Calculated properties

1. SrCu2O2 (space group I41/amd): PBEsol+U volume per atom 14.4 Å3/atom
2. rhombohedral RhPt (space group R-3m, no. 166), neutral interstitial H atom (H_{i}), 32-atom cell, Pt-rich: DFT-PBEsol E_form 0.22 eV
3. cubic HfMoCo4 (space group F-43m, no. 216), neutral Co vacancy (VCo), 24-atom cell: DFT-PBEsol electronic DOS in a window of about ±0.4 eV centered on the Fermi energy 1.513 states/eV per atom
4. hexagonal MgTe (space group P6_422, no. 181), neutral Mg vacancy (VMg), 24-atom cell: DFT-r2SCAN (remark: doubtful: the moment doesn't fit the electron count, so bands are partly filled on this k-mesh) computed widest band gap in the vicinity of the Fermi level 2.114 eV, computed energy gap between occupied and unoccupied states 0.000 eV [observed: undoped MgTe (F-43m): band gap 3.5 eV (quoted in the Experimental column of Table 1)]
5. triclinic In2AsO5 (space group P-1, no. 2): DFT-HSE06 computed Eg 2.54 eV
6. monoclinic PbSeO3 (space group P2_1/m, no. 11): MACE-MPA-0 (machine-learned potential) volume per atom 17.1 Å3/atom [observed: volume 16.00 Å³/atom (diffraction)]
7. tetragonal In2PAs (space group P-4m2, no. 115): DFT-PBEsol computed energy gap between occupied and unoccupied states 0.059 eV
8. NbC (space group I4/mmm), Ti substituting for Nb, under -0.8% of biaxial strain in the (001) plane, 1 in 16: DFT-PBEsol length of lattice vector a 3.116 angstrom, lattice parameter c 4.455 angstrom, ⟨dNN⟩ (dopant site, 6-fold coordination) 2.184 angstrom, ΔV/V (per-atom volumes) -0.161 %
9. trigonal HfTaNbC3 (space group P3m1, no. 156): DFT-PBEsol electronic DOS in a window of about ±0.2 eV centered on the Fermi energy 0.281 states/eV per atom, G_VRH 220.7 GPa, Hill-averaged Young's modulus 532.8 GPa, second-order elastic constant C11 583.8 GPa, second-order elastic constant C12 141.2 GPa, second-order elastic constant C13 182.6 GPa
10. zinc-blende GaP (space group F-43m), neutral Ga vacancy, 32-atom cell: r2SCAN+D3(BJ) (remark: doubtful: the moment doesn't fit the electron count, so bands are partly filled on this k-mesh) total spin moment ms of the cell 1.89 Bohr magnetons, maximum local spin moment 0.161 Bohr magnetons
11. tetragonal KO4Br (001) surface (space group I4_1/a, no. 88), 6.5 Å film: DFT-PBEsol E_vac − E_VBM 7.58 eV
12. GaAlNP (space group R3m), Ge substituting for Al, 1 in 7: DFT-PBE energy of substitution 1.31 eV
13. ε-Cu3Sn (space group Pmmn), (100) surface, 4.3 Å film: DFT-PBEsol E_surf 1.09 J/m2
14. Ge2Sb2Se2Te3 (space group Cm): DFT-PBEsol (remark: doubtful: it includes the strain energy of another functional's geometry) heat of formation -0.09 eV/atom
15. monoclinic Al4InGaN6 (space group Cm, no. 8): DFT-PBEsol computed Eg 2.73 eV
16. Li5NCl2 (space group R-3m), (11-20) surface, 7.2 Å film: DFT-HSE06 computed Eg 2.54 eV
17. monoclinic BaSrSi4 (space group P2/m, no. 10), Al on the Si site (AlSi) (site 1 of 2), 1 in 16: SevenNet-0 (machine-learned potential) energy of substitution -0.09 eV
18. Ta2VW3 (space group Cmmm), (010) surface, 4.5 Å film: DFT-PBEsol E_vac − EF 4.77 eV
19. monoclinic H4FeO2Cl2 (space group C2/m, no. 12), neutral O vacancy (VO), 36-atom cell, from the pure elements: DFT-PBE (remark: doubtful) E_form 3.31 eV
20. rhombohedral Cd3HgZnTe5 (11-20) surface (space group R3m, no. 160), 9.2 Å film: DFT-PBE E_vac − E_VBM 5.24 eV
21. tetragonal ZnSO4 (space group I-4, no. 82): DFT-PBEsol computed lowest direct bandgap 4.905 eV
22. trigonal SrCeO3 (11-20) surface (space group P3m1, no. 156), 5.8 Å film: DFT-PBE E_surf 0.82 J/m2
23. tetragonal Ca2Au2Pb (100) surface (space group P4/mbm, no. 127), 11.9 Å film: revPBE (remark: doubtful: it includes the strain energy of another functional's geometry) E_surf 0.64 J/m2
24. Au3Mg2 (space group P-3m1), (0001) surface, 11.2 Å film: DFT-PBEsol avg. NN distance rNN 2.694 angstrom, slab thickness between the outermost nuclei 8.982 angstrom, shortest interatomic distance 2.653 angstrom